Ag3CuS2 (I41/amd): calculated and measured properties

Density
- calculated, r²SCAN: 6.82 g/cm³
- expt.: 6.827 g/cm³ (jalpaite, X-ray density from cell)
- expt.: 6.93 g/cm³ (jalpaite)

Volume
- calculated, HSE06+D3: 17.01 Å³/atom
- calculated, rVV10: 19.02 Å³/atom
- calculated, PBEsol: 17.1 Å³/atom
- calculated, HSE06: 19.27 Å³/atom
- calculated, PBE0: 19.19 Å³/atom
- calculated, PBE: 19.25 Å³/atom
- calculated, LAK: 20.53 Å³/atom
- calculated, optB88-vdW: 18.6 Å³/atom
- calculated, revTPSS: 17.25 Å³/atom
- calculated, r2SCAN+rVV10: 17.61 Å³/atom
- calculated, LDA: 16.41 Å³/atom
- calculated, r2SCAN+D4: 17.69 Å³/atom
- calculated, r²SCAN: 18.33 Å³/atom
- calculated, r2SCAN-L: 18.77 Å³/atom
- expt.: 18.41 Å³/atom (diffraction)

Lattice constant a
- calculated, PBE0: 8.908 Å
- calculated, r2SCAN+D3: 8.133 Å
- calculated, r2SCAN0: 8.721 Å
- calculated, RPBE: 9.487 Å
- calculated, OFR2: 8.379 Å
- calculated, rev-vdW-DF2: 8.352 Å
- calculated, PBE+D3: 8.124 Å
- calculated, revPBE+D3: 8.028 Å
- calculated, PBE: 8.905 Å
- calculated, r²SCAN: 8.537 Å
- calculated, MS2: 8.256 Å
- calculated, PBEsol: 8.168 Å
- calculated, LDA: 7.932 Å
- calculated, HSE06: 8.937 Å
- expt.: 8.637 Å (powder XRD)

Band gap
- calculated, PBE0: 1.69 eV
- calculated, HSE06: 0.98 eV
- calculated, B3LYP, on the r2SCAN structure: 1.28 eV
- calculated, r2SCAN-L: 0.40 eV
- calculated, HSE06+D3: 0.77 eV
- calculated, r²SCAN: 0.47 eV
- calculated, vdW-DF2: 0.24 eV
- calculated, HISS, on the r2SCAN structure: 1.38 eV
- calculated, HSEsol: 0.90 eV
- calculated, r2SCAN+rVV10: 0.25 eV
- calculated, PBEsol: 0.00 eV
- calculated, PBE: 0.23 eV
- calculated, LDA: 0.00 eV
- calculated, revTPSS: 0.00 eV
- expt.: 1.05 eV (jalpaite, 298 K, direct)

Lattice constant c
- calculated, RPBE: 11.41 Å
- calculated, LDA: 12.52 Å
- calculated, r2SCAN+D4: 12.55 Å
- calculated, r2SCAN0: 11.8 Å
- calculated, r2SCAN+D3: 12.71 Å
- calculated, PBE: 11.65 Å
- calculated, PBE0: 11.61 Å
- calculated, revPBE: 11.45 Å
- calculated, PBEsol: 12.27 Å
- calculated, OFR2: 12.08 Å
- calculated, HSE06: 11.58 Å
- calculated, r2SCAN+rVV10: 12.73 Å
- calculated, revPBE+D3: 12.52 Å
- calculated, r²SCAN: 11.99 Å
- expt.: 11.788 Å (tetragonal jalpaite, powder, 300 K, diffraction)
- expt.: 11.757 Å (jalpaite, 298 K)